Simulation summary

According to r2SCAN, Pb5Ge4Si7 in Pm has a mean atomic volume of 25.9 A^3/atom.
At the r2SCAN level, CuPtNiTi in Pmmm, no. 47 (at 6 GPa) shows a mean atomic volume of 12.8 A^3/atom.
According to PBEsol, Be$_{2}$Cd$_{3}$Se$_{4}$Te in R3m, no. 160 (+3% uniaxial strain along [0001]) has a mean atomic volume of 24.8 A^3/atom.
According to PBEsol, ZnAl$_{5}$Y$_{4}$ in Amm2, no. 38 (+1% uniaxial strain along [100]) has a mean atomic volume of 21.7 A^3/atom.
According to LDA, Pb$_{2}$SeTe in P4/mmm, no. 123 has a mean atomic volume of 30.5 A^3/atom.
According to SOGGA11, RhTa$_{4}$Si in I422, no. 97 has a mean atomic volume of 17.0 A^3/atom.
At the SevenNet-0+D3(BJ) (machine-learned potential) level, ScOI in Pmmn shows a mean atomic volume of 23.0 A^3/atom.
At the PET-OMat-S (machine-learned potential) level, CoB in Pnma, no. 62 shows a mean atomic volume of 7.8 A^3/atom. When it is measured, the volume is 7.86 Å³/atom (diffraction).